First-principles data

- trigonal calcium bismuth ruthenium oxide CaBiRuO6 (P-31c): r²SCAN and HSE06 electronic dielectric constant 5.79, vibrational part of the static dielectric constant 11.1, optical index n 2.41, birefringence δ 0.752, sub-bandgap reflectance 0.170, optical polarizability 18.1 Å³ per formula unit
- orthorhombic Na2Ca2(CO3)3 (Amm2): HSE06 electronic dielectric constant 2.40, optical index n 1.55, birefringence δ 0.038, sub-bandgap reflectance 0.046, optical polarizability 14.6 Å³ per formula unit; vs measured: refractive index 1.555 (shortite, at 589 nm, single listed index)
- hexagonal barium rhodium tantalum oxide Ba2RhTaO6 (P63/mmc): HSE06 electronic dielectric constant 4.90, optical index n 2.21, birefringence δ 0.090, sub-bandgap reflectance 0.142, optical polarizability 18.6 Å³ per formula unit
- CaMnTeO6 (P-31c): r²SCAN+U and HSE06 electronic dielectric constant 3.98, vibrational part of the static dielectric constant 6.39, optical index n 2.00, birefringence δ 0.365, sub-bandgap reflectance 0.111, optical polarizability 13.3 Å³ per formula unit
- orthorhombic barium palladium oxide BaPdO2 (Cmcm): r2SCAN electronic dielectric constant 4.48, vibrational part of the static dielectric constant 5.29, optical index n 2.12, birefringence δ 0.390, sub-bandgap reflectance 0.128, optical polarizability 9.75 Å³ per formula unit
- monoclinic BaLu6Ge7O24 (P21/m): r2SCAN electronic dielectric constant 3.35, vibrational part of the static dielectric constant 6.92, optical index n 1.83, birefringence δ 0.022, sub-bandgap reflectance 0.086, optical polarizability 55.0 Å³ per formula unit
- monoclinic barium copper chromium selenide BaCuCrSe3 (P21/m): HSE06 electronic dielectric constant 8.06, optical index n 2.84, birefringence δ 0.419, sub-bandgap reflectance 0.229, optical polarizability 23.5 Å³ per formula unit
- rhombohedral Sr2NF (strontium nitride fluoride) (R-3m): r2SCAN electronic dielectric constant 4.26, vibrational part of the static dielectric constant 16.2, optical index n 2.07, birefringence δ 0.178, sub-bandgap reflectance 0.121, optical polarizability 9.37 Å³ per formula unit
- triclinic barium niobium oxide Ba6Nb2O11 (P1): HSE06 electronic dielectric constant 3.83, optical index n 1.96, birefringence δ 0.025, sub-bandgap reflectance 0.105, optical polarizability 38.9 Å³ per formula unit
- monoclinic bismuth gallium chromium sulfide BiGaCr2S6 (P21/m): r²SCAN and PBEsol+U electronic dielectric constant 10.0, vibrational part of the static dielectric constant 7.35, optical index n 3.17, birefringence δ 0.330, sub-bandgap reflectance 0.271, optical polarizability 36.9 Å³ per formula unit
- diamond (carbon): HSE06 electronic dielectric constant 5.59, optical index n 2.37, birefringence δ 0.000, sub-bandgap reflectance 0.165, optical polarizability 0.81 Å³ per formula unit; vs measured: electronic permittivity 5.67 (diamond, square of refractive index, labelled sodium D line), refractive index 2.42 (diamond, at 514.5 nm); C (graphite, P63/mmc): size of the birefringence 0.5 (single crystal)
- triclinic Ag2NiGeS4 (P1): r²SCAN and PBEsol+U electronic dielectric constant 9.96, vibrational part of the static dielectric constant 2.50, optical index n 3.16, birefringence δ 0.202, sub-bandgap reflectance 0.269, optical polarizability 29.8 Å³ per formula unit
- 3R-silver ferrite: r²SCAN+U and HSE06 electronic dielectric constant 6.12, vibrational part of the static dielectric constant 7.36, optical index n 2.47, birefringence δ 0.133, sub-bandgap reflectance 0.180, optical polarizability 7.51 Å³ per formula unit
- monoclinic Na2S2O3 (sodium thiosulphate) (P21/c): r2SCAN electronic dielectric constant 2.60, vibrational part of the static dielectric constant 3.33, optical index n 1.61, birefringence δ 0.074, sub-bandgap reflectance 0.055, optical polarizability 9.02 Å³ per formula unit
- tetragonal strontium bismuth nickel oxide Sr2BiNiO6 (I4/m): PBEsol+U electronic dielectric constant 11.6, vibrational part of the static dielectric constant 13.3, optical index n 3.41, birefringence δ 0.555, sub-bandgap reflectance 0.298, optical polarizability 24.0 Å³ per formula unit
- triclinic MnP2O7 (P-1): r²SCAN+U and HSE06 electronic dielectric constant 3.64, vibrational part of the static dielectric constant 4.45, optical index n 1.91, birefringence δ 0.166, sub-bandgap reflectance 0.098, optical polarizability 13.2 Å³ per formula unit
- hexagonal La2Si3O9 (P63/m): r2SCAN electronic dielectric constant 2.98, vibrational part of the static dielectric constant 6.15, optical index n 1.73, birefringence δ 0.010, sub-bandgap reflectance 0.071, optical polarizability 19.2 Å³ per formula unit
- triclinic LaBN2 (P-1): HSE06 electronic dielectric constant 5.82, optical index n 2.41, birefringence δ 0.175, sub-bandgap reflectance 0.171, optical polarizability 7.51 Å³ per formula unit
- orthorhombic yttrium tungsten oxide Y3WO7 (C2221): r²SCAN+U and HSE06 electronic dielectric constant 4.20, vibrational part of the static dielectric constant 45.7, optical index n 2.05, birefringence δ 0.039, sub-bandgap reflectance 0.118, optical polarizability 17.7 Å³ per formula unit
- perovskite samarium scandate: HSE06 electronic dielectric constant 4.19, optical index n 2.05, birefringence δ 0.050, sub-bandgap reflectance 0.118, optical polarizability 7.79 Å³ per formula unit; vs measured: SmScO3 (Pnma): refractive index 2.07 (film, ellipsometry at 400 nm)
- AgGaTeS (I212121): r²SCAN and r²SCAN+rVV10 (remark: has imaginary modes) electronic dielectric constant 7.97, optical index n 2.82, birefringence δ 0.064, sub-bandgap reflectance 0.227, optical polarizability 16.8 Å³ per formula unit, highest polar LO phonon frequency 350 cm⁻¹
- monoclinic zinc manganese palladium oxide Zn2MnPd2O8 (C2/m): r²SCAN and HSE06 electronic dielectric constant 6.33, vibrational part of the static dielectric constant 6.54, optical index n 2.52, birefringence δ 0.561, sub-bandgap reflectance 0.186, optical polarizability 21.6 Å³ per formula unit
- monoclinic vanadium selenide V2Se9 (C2/c): r²SCAN+rVV10 and PBEsol+U electronic dielectric constant 10.0, vibrational part of the static dielectric constant 3.24, optical index n 3.17, birefringence δ 0.797, sub-bandgap reflectance 0.271, optical polarizability 48.5 Å³ per formula unit
- orthorhombic aluminum tin oxide Al4SnO7 (Pmn21): r2SCAN electronic dielectric constant 3.04, vibrational part of the static dielectric constant 4.08, optical index n 1.74, birefringence δ 0.047, sub-bandgap reflectance 0.074, optical polarizability 15.7 Å³ per formula unit